Computed values

Compound, Symmetry, Case, Theory, V/N [A^3/atom], experiment
W2Mo5, I4/mmm, -, HSE06, 15.5, -
Cs2SrSe2O8, R-3m, -, MS0, 18.3, -
HfZrTi2V2Ru2, P-4m2, -, PBEsol, 15.8, -
NbWMo, C2/m, external pressure of 16 GPa, SevenNet-0 (machine-learned potential), 15.8, -
CaAg2, Imma, +2% (001) biaxial strain, CHGNet 0.3.0 (machine-learned potential), 24.0, unstrained CaAg2 (Imma): volume 23.05 Å³/atom (diffraction)
hexagonal tungsten monocarbide, P-6m2, uniaxial [11-20] strain of -1.5%, SOGGA, 10.2, "unstrained WC (P-6m2): volume 10.38 Å³/atom (300 K, diffraction)"
Hg2PbS3, P-3m1, -, MACE-MPA-0 (machine-learned potential), 23.3, -
Zr4AsSe5, C2/m, -, r2SCAN, 23.8, -
YAgTeSe, P2/m, -, PET-MAD-S 1.6 (machine-learned potential), 26.9, -
RhLi7, Fm-3m, -, SG4, 15.3, -
Mn3NP, Cmcm, opposite spins on successive (100) layers, HSE12, 13.8, -
Ag4TeSe2, P1, -, PBEsol, 22.2, -
Sr5CaO6, C2/m, -3% (010) biaxial strain, rigid-ion Morse (force field), 15.8, -
MnFe8Co3Pd4, P4mm, -, PET-OMat-S (machine-learned potential), 12.6, -
C18H10F2N2O4, P-1, external pressure of 1 GPa, rVV10, 9.5, "C18H10F2N2O4 (P-1) at ambient pressure: volume 10.92 Å³/atom (293 K, diffraction)"
double perovskite Ba2MgMoO6, -, -, PBEsol, 13.1, -